First-principles data

formula	space group	functional	volume [Å³/atom]	measured
LuYBi2O6	R3	r²SCAN+D4	15.3	-
hexagonal RuScP	P-62m, no. 189	r2SCAN meta-GGA	14.9	-
TaSeS	P63mc	r2SCAN meta-GGA	21.9	-
rhombohedral Sn2Al3Cd3Li12	R3m, no. 160	r2SCAN meta-GGA	17.3	-
triclinic NbCa2N3	P-1, no. 2	r2SCAN meta-GGA	13.2	-
Yb3Ag3Ge2As	P-62m	r2SCAN meta-GGA	20.7	-
monoclinic NaSb	P21/c, no. 14	r2SCAN meta-GGA	29.8	volume 29.80 Å³/atom (diffraction)
orthorhombic MgNaAs	Pnma, no. 62	HSE06 hybrid DFT	21.7	MgNaAs (P4/nmm): volume 23.18 Å³/atom (diffraction)
tetragonal VZrGe	P4/nmm, no. 129	r2SCAN meta-GGA	17.0	-
monoclinic NbTaBaO6	P2, no. 3	r2SCAN meta-GGA	14.0	-
fcc elemental gallium	-	r2SCAN meta-GGA	18.0	Ga (Cmcm): volume 18.63 Å³/atom (220 K, diffraction)
orthorhombic AuYLa	Pnma, no. 62	DFT (PBEsol)	27.7	-
LaCuO3	Pnma	r2SCAN meta-GGA	11.9	LaCuO3 (P4/mmm): volume 11.59 Å³/atom (diffraction)
Rb2LiH2(BH4)	P-4m2	r2SCAN meta-GGA	14.7	-
monoclinic V2Li3OF7	Cm, no. 8	r²SCAN+U	11.0	-
tetragonal In2MgLu	P4/mmm, no. 123	DFT (PBEsol)	22.4	-
Re2Sb4O13	P-1	r²SCAN+rVV10	15.6	volume 15.76 Å³/atom (295 K, diffraction)
hexagonal WCaP2	P63/mmc, no. 194	r²SCAN+rVV10	18.0	-
cubic CsSnI3	Pm-3m	optB86b-vdW	46.7	CsSnI3 (Pnma): volume 43.59 Å³/atom (300 K, diffraction)
zinc-blende mercury(II) selenide	F-43m, no. 216	r²SCAN+rVV10	29.0	volume 28.07 Å³/atom (diffraction)
cubic Ga2PtMg	Fm-3m, no. 225	r2SCAN meta-GGA	15.7	-
TiNi3-type ThPd3	P63/mmc	r2SCAN meta-GGA	18.5	-
cubic Y2O3	Ia-3	r2SCAN meta-GGA	14.9	volume 14.90 Å³/atom (295 K, diffraction)
TiVGe	P4/nmm	r2SCAN meta-GGA	14.9	-